Measurements on unstrained MgCu2SiS4 (Pmn21) find a band gap of 3.2 eV (powder, UV/Vis/NIR diffuse reflectance). Within r²SCAN, wurtz-stannite MgCu₂SiS₄ (ε_biax = -2.4% in the (010) plane) is found to have a calculated E_gap of 2.3 eV.